Crystal, Symmetry, Case, Functional, Remark, Result, expt.
NaInMoF6, P312, -, DFT (PBEsol), -, lowest optical phonon frequency at Γ (imaginary shown as negative) 48.57 cm^-1, -
chalcopyrite CuAlS2, -, -, r2SCAN meta-GGA, -, median energy of optical transitions 6.851 eV, -
Ta3Pt2Ni, P2_1/m, -, DFT (PBEsol), -, calculated band gap 0.00 eV, -
MoCu2, I4/mmm, -, WC, doubtful: it includes the strain energy of another functional's geometry, E_form 0.19 eV/atom, -
Y6As5S, C2/m, -, r2SCAN-L, doubtful: it includes the strain energy of another functional's geometry, E_form -1.84 eV/atom, -
NiAl, R-3m, -, r2SCAN meta-GGA, -, volumetric mass density 5.836 g/cc; nearest-neighbor distance averaged over all atoms 2.484 Å; unit-cell parameter a 2.696 Å; c lattice constant 11.62 Å; minimum distance from Ni to any other atom 2.484 Å, "NiAl (B2, Pm-3m): density 5.98 g/cm³"
CaPbHfNbO6, P4/nmm, -, PBEsol+DMFT, -, maximum dynamically screened moment of a d shell in the paramagnetic state 0.359 μB; maximum equal-time d-shell moment 1.469 μB; QP mass enhancement 1.268, -
beta-HgS, -, -, SevenNet-l3i5 (machine-learned potential), -, volume 27.1 Å³/atom, volume 25.05 Å³/atom (diffraction)
ScRu2P2, I4/mmm, -, DFT-LDA, doubtful: it includes the strain energy of another functional's geometry, E_form -1.02 eV/atom, -
NaMnO2, P2/c, -, PET-OMat-S (machine-learned potential), -, volume 11.4 Å³/atom, NaMnO2 (C2/m): volume 10.70 Å³/atom (diffraction)
In2Sb4O8BrCl, I4/mmm, -, rSCAN, -, E_form -1.54 eV/atom, -
Mg2LaTaO6, R-3, +1% uniaxial strain along [11-20], r2SCAN meta-GGA, -, calculated smallest valence-to-conduction band gap at the same k-point 4.772 eV, -
Rb2MoOCl5, I4mm, +2% biaxial (110) strain at constant perpendicular cell length, r2SCAN meta-GGA, -, magnetization M 0.11 μB/atom, -
SrBi2PbO6, R3, constrained to the SrBi2TiO6 lattice, r2SCAN meta-GGA, -, median energy of optical transitions 6.261 eV, -
Pb4Sb6S13, P1, at 0.5 GPa, rVV10, -, average electron effective mass 0.41 m_e, -
HfCo4Ga3, I4/mmm, -, PBEsol+DMFT, -, maximum dynamically screened moment of a d shell in the paramagnetic state 0.223 μB; maximum equal-time d-shell moment 1.392 μB; QP mass enhancement 1.460, -